Simulation summary

* Bi₂TmO₄Cl [No. 123]: optB86b-vdW (remark: 4f levels left out) calculated band gap 1.44 eV
* alpha-V₂Cu₃O₈ [No. 2]: r2SCAN+U calculated Kane energy of the transition across the least direct gap 0.05 eV, calculated height of the onset of absorption above the band gap 0.04 eV, birefringence at 589 nm 0.367, refractive index at 589 nm 2.64
* SrLiAs [No. 62]: r2SCAN meta-GGA density 4.04 g/cm³, energy above competing phases -63 meV/atom, cohesive energy 3.29 eV/atom
* defect chalcopyrite ZnGa2S4 [I-4], temperature: 300: DFT (PBEsol) lattice thermal conductivity in its best direction at 300 K by the Boltzmann equation in PBEsol 15.60 W/(m K), mean lattice thermal conductivity with one isotope of each element at 300 K by the Boltzmann equation in PBEsol 13.52 W/(m K), share of the heat-carrying phonons' scattering that is by four-phonon collisions at 300 K by the Boltzmann equation in PBEsol 8.0 %, free path beyond which half of the heat is carried at 300 K by the Boltzmann equation in PBEsol 143.4 nm, lattice thermal conductivity along a at 300 K by the Boltzmann equation in PBEsol 11.87 W/(m K), lattice thermal conductivity along b at 300 K by the Boltzmann equation in PBEsol 11.87 W/(m K)
* SnLiCl₃ [No. 161]: HSE06 hybrid DFT highest vibration at Γ, without the longitudinal shift, in HSE06 291 cm⁻¹, strength of the strongest infrared line in HSE06 334 km/mol per formula unit, strength per volume of all the infrared lines in HSE06 9.95 km/mol per Å³, share of the strongest infrared line in the strength of all, in HSE06 25 %, frequency of the strongest infrared line in HSE06 185 cm⁻¹
* Al₂MgLi₆ [No. 166]: r2SCAN meta-GGA volume 17.2 Å³ per atom
* ZnCd₂Se₃ [No. 44]: r2SCAN+rVV10 calculated band gap 1.16 eV [observed: ZnCd2Se3 (alloy, P63mc): band gap = 1.99 eV (295 K, photoluminescence)]
* pyrochlore Sn₂Er₂O₇: r2SCAN meta-GGA lattice thermal conductivity along a at 300 K by the Boltzmann equation in r2SCAN 3.13 W/(m K), lattice thermal conductivity along b at 300 K by the Boltzmann equation in r2SCAN 3.13 W/(m K), lattice thermal conductivity along c at 300 K by the Boltzmann equation in r2SCAN 3.13 W/(m K), free path beyond which half of the heat is carried at 300 K by the Boltzmann equation in r2SCAN 47.0 nm, mean lattice thermal conductivity with one isotope of each element at 300 K by the Boltzmann equation in r2SCAN 3.15 W/(m K), share of the heat-carrying phonons' scattering that is by four-phonon collisions at 300 K by the Boltzmann equation in r2SCAN 14.0 %
* BeHCl [No. 36]: r2SCAN+rVV10 volume 14.2 Å³ per atom
* Cu2MgGeSe4 [I-42m]: r2SCAN's bands fitted to HSE06's (with spin-orbit coupling) band gap of the bands used, in HSE06 with spin-orbit coupling 1.18 eV
* BiTeS₃ [No. 11], (111̄) surface plane: r2SCAN+rVV10 ionization potential 5.42 eV
* In₃Mg₅ [No. 69], (012) surface plane: r2SCAN+rVV10 work function 3.78 eV
* BaGa2GeS6 [P1]: HSE06 hybrid DFT volume 23.9 Å³ per atom
* beta-CrPO₄: r2SCAN+U largest atomic moment 2.41 μB, magnetisation 0.00 T, lead of parallel spins over the best other order -8 meV per magnetic atom [observed: ordered moment = 2.5 μB (β, CrVO4 type, for Cr, neutron diffraction)]
* UMgF₆ [No. 225]: r2SCAN meta-GGA (remark: the magnetic order is undecided) net magnetic moment 0.25 μB per atom
* Sm2MgCu2 [P4/mbm]: linear response in r2SCAN electron-phonon coupling λ 0.60
* ordered In₀.₇₅Al₀.₂₅P [No. 121]: HSEsol electronic permittivity 8.62, lowest optical vibration at Γ 79 cm⁻¹, highest vibration at Γ, with the longitudinal shift 447 cm⁻¹
* 1T-PtTe₂: vdW-DF3-opt2 net magnetic moment 0.00 μB per atom
* Al₃MoHf₂ [No. 194]: r2SCAN meta-GGA bulk modulus 142 GPa
* beta-NaFeO2-type MgSiN₂: strained cells' levels (r2SCAN, without spin-orbit coupling) holes' deformation potential 3.5 eV
* CoCaSrN₂ [No. 12]: r2SCAN meta-GGA shear modulus 32 GPa, Young's modulus 85 GPa
* ZnCu₂SiSe₂S₂ [No. 7], temperature: 300: r2SCAN meta-GGA lattice thermal conductivity in its best direction at 300 K by the Boltzmann equation in r2SCAN 4.53 W/(m K), mean lattice thermal conductivity with one isotope of each element at 300 K by the Boltzmann equation in r2SCAN 4.36 W/(m K), share of the heat-carrying phonons' scattering that is by four-phonon collisions at 300 K by the Boltzmann equation in r2SCAN 11.0 %, free path beyond which half of the heat is carried at 300 K by the Boltzmann equation in r2SCAN 157.8 nm, lattice thermal conductivity along a at 300 K by the Boltzmann equation in r2SCAN 4.16 W/(m K), lattice thermal conductivity along b at 300 K by the Boltzmann equation in r2SCAN 4.31 W/(m K)
* CdScLa [No. 129]: r2SCAN meta-GGA density 5.58 g/cm³, energy above competing phases 48 meV/atom, states at Fermi level 0.83 per eV per atom
* In₃AgSb₂Te₂ [No. 115]: r2SCAN meta-GGA calculated Kane energy of the transition across the least direct gap 5.84 eV
* Y₂SiS [No. 141], (001) surface plane: r2SCAN meta-GGA work function 3.80 eV
* Ba₃Ti₃O₁₂B₂ [No. 189]: G0W0@r2SCAN, with spin-orbit coupling where it matters, at 300 K density-of-states mass of the electrons by G0W0 2.16 mₑ
* BeZn₃S₄ [No. 160]: r2SCAN+rVV10 lattice thermal conductivity along a at 300 K by the Boltzmann equation in r2SCAN 21.25 W/(m K), lattice thermal conductivity along b at 300 K by the Boltzmann equation in r2SCAN 21.25 W/(m K), lattice thermal conductivity along c at 300 K by the Boltzmann equation in r2SCAN 18.02 W/(m K), free path beyond which half of the heat is carried at 300 K by the Boltzmann equation in r2SCAN 170.6 nm, mean lattice thermal conductivity with one isotope of each element at 300 K by the Boltzmann equation in r2SCAN 21.70 W/(m K), share of the heat-carrying phonons' scattering that is by four-phonon collisions at 300 K by the Boltzmann equation in r2SCAN 12.4 %
* TlKBr₄ [No. 52]: AMSET without the carriers' screening of phonons (r2SCAN's bands fitted to HSE06's, with spin-orbit coupling) share of polar phonons in the pure crystal's scattering of holes at 600 K 98 %, ratio of the best axis's peak power factor with holes at 600 K by AMSET to the worst axis's at that doping 1.3, peak power factor with holes at 600 K by AMSET along the best axis 0.5 μW/(cm K²), conductivity with 10¹⁹ holes per cm³ at 600 K by AMSET 1 S/cm, mobility with 10¹⁹ holes per cm³ at 600 K by AMSET 0.0 cm²/(V s)
* Th₂K₂S₅ [No. 64]: r2SCAN+rVV10 bulk modulus 49 GPa
* Ti3Ni13 [P-6m2]: r2SCAN meta-GGA largest atomic moment 0.97 μB, magnetisation 0.21 T, size of the spin polarisation at Fermi level 81 %, lead of parallel spins over the best other order 7 meV per magnetic atom
* CdCN2 [R-3m]: r2SCAN+rVV10 formation energy -0.05 eV per atom
* ordered SrZr₀.₂₅Ti₀.₇₅O₃ [No. 107]: r2SCAN meta-GGA volume 12.6 Å³ per atom